Q: What does mBEEF give for MnN [I4/mmm] (+1% biaxial strain in the (100) plane)?
A: The density of states within about 0.4 eV of the Fermi energy is 0.301 states/eV per atom and the maximum local spin moment is 3.489 Bohr magnetons.
Experimentally, unstrained MnN (theta-MnN, tetragonally distorted NaCl type, I4/mmm) has an ordered moment of 3.3 μB (for Mn, 300 K, neutron powder diffraction).